DFT-r2SCAN predicts that the (10-10) surface of CaBe5P4 (space group R3m) (remark: may be polar) has a surface formation energy of 0.65 J m⁻². DFT-r2SCAN gives the (021) facet of orthorhombic thallium nickelate (TlNiO$_{3}$) (space group #62) a surface formation energy of 1.19 J m⁻². DFT-r2SCAN predicts that orthorhombic WNiB (space group #62) has a shear modulus G of 176.8 GPa and an E of 451 GPa. DFT-HSE06 predicts that rhombohedral BiCuO$_{3}$ (space group #161) has a HSE06 mean altermagnetic band splitting of 0.042 eV. In experiments on CoO (Fm-3m), the volume is 9.68 Å³/atom (diffraction). r2SCAN+U predicts that zinc-blende CoO (space group F-43m) has an atomic volume of 11.9 A^3/atom. r2SCAN+U predicts that triclinic Al$_{2}$Ti$_{3}$O$_{5}$ (space group #2) has an atomic volume of 10.7 A^3/atom. r2SCAN+rVV10 gives rhombohedral FrDy$_{2}$AlO$_{5}$ (space group #155) a formation energy per atom of -3.38 eV/atom. DFT-r2SCAN predicts that the (221) surface of Ni3SnN (space group Pm-3m) (no spin) has a surface formation energy of 0.87 J m⁻². DFT-r2SCAN gives cubic VMo (space group #227) an atomic volume of 14.4 A^3/atom. DFT-r2SCAN predicts that cubic Cs$_{3}$OI (space group #221) has an atomic volume of 40.5 A^3/atom. In experiments on VO2 (P21/c), the volume is 9.79 Å³/atom (diffraction). r2SCAN+U gives VO2 (space group I-4) an atomic volume of 22.8 A^3/atom. r2SCAN+rVV10 predicts that PdIn2SiSe6 (space group P-1) has a formation energy per atom of -0.50 eV/atom. DFT-r2SCAN predicts that TlBiTe2 (space group R-3m) has a bulk elastic modulus of 24 GPa. r2SCAN+U predicts that monoclinic CaY$_{2}$NiO$_{5}$ (space group #14) has a net magnetic moment μ of 0.00 μB per atom. r2SCAN+rVV10 predicts that monoclinic Mo$_{3}$Bi (space group #12) has a formation energy per atom of 0.03 eV/atom. DFT-r2SCAN predicts that hexagonal Sc$_{2}$Be$_{3}$C$_{3}$ (space group #194) has a mass per unit volume of 3.33 g/cc, a formation energy with respect to competing phases of -38 meV per atom and a crystal binding energy relative to isolated atoms of 5.80 eV/atom. DFT-r2SCAN gives rhombohedral TlAgF$_{4}$ (space group #166) a formation energy per atom of -1.74 eV/atom. r2SCAN+rVV10 gives AlCrGeSe5 (space group Pnma) (remark: the magnetic order is undecided) a maximum local moment m$_{max}$ of 2.91 μB, a net magnetization of 0.17 T and a magnetic energy difference ΔE = E$_{other}$ − E$_{FM}$ (lowest-energy other order) of 0.0 meV per magnetic atom. r2SCAN+rVV10 predicts that triclinic Ge$_{3}$MoN$_{4}$ (space group #2) has a mass per unit volume of 5.67 g/cc, a formation energy with respect to competing phases of 27 meV per atom, a crystal binding energy relative to isolated atoms of 4.96 eV/atom and a N(E$_{F}$) of 0.04 per eV per atom. r2SCAN+rVV10 gives trigonal Ge$_{3}$Sb$_{4}$ (space group #164) an atomic volume of 27.5 A^3/atom. r2SCAN+rVV10 gives monoclinic K$_{3}$LaBi$_{2}$Se$_{6}$ (space group #12) a bulk elastic modulus of 38 GPa. DFT-r2SCAN gives hexagonal NiNb$_{2}$N$_{3}$ (space group #193) a shear modulus G of 172 GPa and an E of 433 GPa. DFT-r2SCAN predicts that tetragonal Sr$_{3}$HfO$_{5}$ (space group #129) has a net magnetic moment μ of 0.00 μB per atom. Experiment gives MnBi (P63/mmc) a formation enthalpy of -19.61 kJ/mol (powder). r2SCAN+rVV10 gives MnBi (space group P4/nmm) a formation energy per atom of 0.23 eV/atom. DFT-r2SCAN gives YCoC (space group Cmcm) an atomic volume of 16.2 A^3/atom. Experiment gives In (I4/mmm) a volume of 25.49 Å³/atom (diffraction). DFT-r2SCAN predicts that orthorhombic indium (In) (space group #70) (ISPIN = 1) has an atomic volume of 27.0 A^3/atom. DFT-r2SCAN gives tetragonal YSbSe (space group #129) a net magnetic moment μ of 0.00 μB per atom. r2SCAN+rVV10 predicts that orthorhombic Sr$_{2}$PtGe (space group #38) has a theoretical E$_{gap}$ of 0.00 eV. r2SCAN+U predicts that orthorhombic Al$_{2}$VO$_{4}$ (space group #57) has a maximum local moment m$_{max}$ of 2.10 μB, a net magnetization of 0.00 T and a magnetic energy difference ΔE = E$_{other}$ − E$_{FM}$ (lowest-energy other order) of -256.1 meV per magnetic atom. r2SCAN+U predicts that tetragonal AlRuO$_{4}$ (space group #109) has a mass per unit volume of 5.42 g/cc and a formation energy with respect to competing phases of 7 meV per atom. DFT-r2SCAN predicts that tetragonal Ir$_{3}$Cu$_{5}$ (space group #129) has a net magnetic moment μ of 0.00 μB per atom. DFT-r2SCAN gives the (11$\bar{2}$2) facet of hexagonal Ti$_{3}$Mn$_{2}$Si$_{3}$ (space group #193) a vacuum work function of 4.10 eV.